DFT results

Calculations on FePaSb (F-43m, #216) with HSE06 yield a computed direct band gap of 0.69 eV.

Calculations on Nb3TiO6 (P6322, #182) with HSE06 yield a computed direct band gap of 1.40 eV.

Calculations on MnCsH3 (P63/mmc, #194) with HSE06 yield a computed direct band gap of 2.41 eV.

With HSE06, we obtain for Ti3HgO7 (Cc, #9) a computed direct band gap of 3.63 eV, a computed band gap including spin-orbit coupling of 3.47 eV, a crystal density of 6.14 g/cm³ and an energy relative to competing phases of 100 meV per atom.

With r2SCAN+U, we obtain for Zn3Mn5O8 (R-3m) a computed direct band gap of 1.02 eV.

With HSE06, we obtain for CsRb3Se2H2I2 (R3m, #160) a computed direct band gap of 4.17 eV and a computed band gap including spin-orbit coupling of 4.00 eV.

In the lab, SnS (orthorhombic puckered-layer (Pmcn), Pnma) shows a smallest direct gap of 1.28 eV (300 K, polarized reflection/transmission). Calculations on SnS (Ama2, #40) with HSE06 yield a computed direct band gap of 1.35 eV.

In experiments on Nb2O5 (orthorhombic T-phase, Pbam), the band gap is 3.42 eV (powder, UV-vis spectroscopy). In experiments on Nb2O5 (phase not stated), the band gap is 3.4 eV (n-type) and the density is 4.47 g/cm³. With HSE06, we obtain for N-Nb2O5 a computed direct band gap of 3.61 eV, a computed band gap including spin-orbit coupling of 3.19 eV, a crystal density of 4.51 g/cm³ and an energy relative to competing phases of -76 meV per atom.

Calculations on Bi2CaO6 (P-31m, #162) with HSE06 yield a computed direct band gap of 2.83 eV.

Calculations on ZnCdS2 (P-4m2, #115) with HSE06 yield a computed direct band gap of 2.58 eV.

Calculations on ZnYCsTe3 (Cmcm, #63) with HSE06 yield a computed direct band gap of 2.19 eV.

With HSEsol, we obtain for Sn3Ge5Si2O20 (Cmm2, #35) a computed direct band gap of 3.91 eV, a crystal density of 6.36 g/cm³ and an energy relative to competing phases of 78 meV per atom.

Experiment gives BeTe (F-43m) a smallest direct gap of 4.1 eV (298 K) and a density of 5.09 g/cm³ (zincblende, calculated density). Calculations on B3 BeTe with HSE06+D3 yield a computed direct band gap of 4.42 eV, a crystal density of 5.33 g/cm³ and an energy relative to competing phases of -451 meV per atom.

With HSE06, we obtain for CaMg(O2)2 (P21/c) a computed direct band gap of 5.86 eV.

In the lab, CuGe2P3 (E1, F-43m) shows an optical gap of 0.9 eV (powder, 300 K, diffuse reflection). With HSE06, we obtain for CuGe2P3 (Imm2) a computed direct band gap of 0.60 eV.

Calculations on Sc3Zn2SbS8 (R-3m, #166) with HSE06 yield a computed direct band gap of 1.80 eV, a crystal density of 3.57 g/cm³ and an energy relative to competing phases of 38 meV per atom.